First-principles data

Compound, Symmetry, Case, Method, Remark, Highest zone-center phonon frequency [cm⁻¹], measured
NbSSe, -, two-dimensional crystal, MACE-MPA-0 (machine-learned potential), without LO-TO splitting, 350, -
TaVN, P4/nmm, -, DFT (PBEsol), without LO-TO splitting, 566, -
Ge11Si, P3m1, -, GFN1-xTB (tight binding), without LO-TO splitting, 311, -
InGa3As3Bi, Amm2, -, MACE-MPA-0 (machine-learned potential), without LO-TO splitting, 227, -
tetragonal zirconia, -, -, DFT (PBEsol), without LO-TO splitting, 641, "highest zone-centre phonon = 648 cm⁻¹ (tetragonal, powder, Raman spectroscopy)"
Ta2NbBiO10, Pm, -, PET-OMAD-S (machine-learned potential), without LO-TO splitting, 865, -
ZrS2, -, "sheet, +1% biaxial strain in its plane", SevenNet-0+D3(BJ) (machine-learned potential), without LO-TO splitting, 318, -
2H-silicon carbide, P63mc, uniaxial strain ε = -1% along [0001], PET-OMAD-S (machine-learned potential), without LO-TO splitting, 850, "unstrained SiC (3-layer polytype, F-43m): highest zone-centre phonon = 795 cm⁻¹ (Raman)"
SiZrO4, I-4m2, -3.6% biaxial strain in the (001) plane, SevenNet-l3i5 (machine-learned potential), without LO-TO splitting, 813, "unstrained SiZrO4 (zircon, tetragonal, I41/amd): highest zone-centre phonon = 1008 cm⁻¹ (Raman spectroscopy)"
InGaAlP3, P3m1, -, DFT (PBEsol), without LO-TO splitting, 435, -
Ni3Al4, Cm, -, MEAM (force field), doubtful: it relaxed to a cell whose proportions differ from the given one's by over 8%; without LO-TO splitting, 397, -
alpha-copper indium diselenide, -, -, r2SCAN meta-GGA, without LO-TO splitting, 211, highest zone-centre phonon = 212 cm⁻¹ (unpolarised far-infrared reflectivity)